Calculated properties

Crystal, Space group, Case, Theory, Remark, Highest zone-center phonon frequency [cm-1], experiment
PdGa intermetallic, Pm3̄m, -, HSE, without LO-TO splitting, 146, -
BaCuZnGa, R3m, -, HSE, without LO-TO splitting, 194, -
PbB₂GeO₆, R3̄, -, r²SCAN, without LO-TO splitting, 1237, -
CsGeSbI₆, P312, 3 GPa, MACE-MPA-0 (machine-learned potential), without LO-TO splitting, 175, -
RuCuP (ruthenium copper phosphide), F4̄3m, lattice fixed to that of RuPdP, r²SCAN, without LO-TO splitting, 313, -
BaMgAg intermetallic, P6̄m2, -, BLYP, without LO-TO splitting, 188, -
3R-copper aluminum oxide, -, "ε = +1.6% along [112̄0], all other strain components zero", GGA-PBEsol, without LO-TO splitting, 743, "unstrained CuAlO2 (rhombohedral delafossite, R-3m): highest zone-centre phonon = 767.2 cm⁻¹ (Raman spectroscopy)"
wurtzite magnesium telluride, -, -2% strain applied along the [112̄0] axis, BLYP, without LO-TO splitting, 250, -
Zr₄TiVN₆ (zirconium titanium vanadium nitride), P3m1, -, SevenNet-0 (machine-learned potential), without LO-TO splitting, 511, -
CsZn₄BiAs₂ (cesium zinc bismuth arsenide), P4/mmm, 1.5 GPa, r²SCAN, without LO-TO splitting, 220, -
Rh₄Ni intermetallic, I4/m, 10 GPa, HSE03, without LO-TO splitting, 247, -
CuAgCoBr₄ (copper silver cobalt bromide), I4̄, +3% strain applied along the [110] axis, HSE, without LO-TO splitting, 233, -
Ti₄Bi₂Sb₅As, Amm2, +1.2% equibiaxial strain in (010), GGA-PBEsol, without LO-TO splitting, 270, -
BeZn₃O₄ (beryllium zinc oxide), P4̄m2, -, GGA-PBEsol, without LO-TO splitting, 759, -
SnPbMg2SeTe3, Pm, -, SevenNet-l3i5 (machine-learned potential), without LO-TO splitting, 245, -
CaPb₄Se₃S₂, Cm, -, GGA-PBEsol, without LO-TO splitting, 207, -
Ta₅Cr intermetallic, P4/mmm, -, HSE, without LO-TO splitting, 235, -
Cd2C3, C2/m, on the lattice of Mg2C3, HSE, without LO-TO splitting, 1769, -
sulfur dioxide (SO₂), P2₁2₁2₁, 4 GPa, vdW-DF-C09, without LO-TO splitting, 1185, SO2 (Aea2) at ambient pressure: highest zone-centre phonon = 1322 cm⁻¹ (infrared absorption)
Ag2InGaS4, I-42m, -, GGA-PBEsol, without LO-TO splitting, 339, -
BaCu₄As₂ (barium copper arsenide), Cmmm, 10 GPa, GGA-PBEsol, without LO-TO splitting, 288, -
wurtzite GaSb, P63mc, -, r²SCAN, without LO-TO splitting, 225, "GaSb (zinc blende, F-43m): highest zone-centre phonon = 225.6 cm⁻¹ (Raman scattering)"
ZnInGa, P4/nmm, -, r²SCAN, without LO-TO splitting, 168, -
Cd₃HgS₂Te₂, R3m, -, Stillinger-Weber (force field), without LO-TO splitting, 353, -
MgLuAlO₄ (magnesium lutetium aluminum oxide), Imma, +1% strain applied along the [010] axis, r²SCAN, without LO-TO splitting, 674, -
La₂AuAg₃ intermetallic, Pmm2, 2 GPa, GGA-PBEsol, without LO-TO splitting, 169, -
BeCu₄S₄Te, R3m, -, PET-OMAD-S (machine-learned potential), without LO-TO splitting, 527, -
ZnScS₂ (zinc scandium sulfide), R3̄m, -, HSE, without LO-TO splitting, 318, -
VIr, Pm-3m, -, HISS, without LO-TO splitting, 209, -
NaCl-type gallium telluride, -, -1% strain applied along the [111] axis, GGA-PBEsol, without LO-TO splitting, 93, unstrained GaTe (C2/m): highest zone-centre phonon = 284 cm⁻¹ (Raman scattering)
AgScZr₂ intermetallic, Pmm2, -, SevenNet-l3i5 (machine-learned potential), without LO-TO splitting, 191, -
ZnCd₄SSe₄, Imm2, shear strain of +3% between the [100] and [010] directions, GGA-PBEsol, without LO-TO splitting, 267, -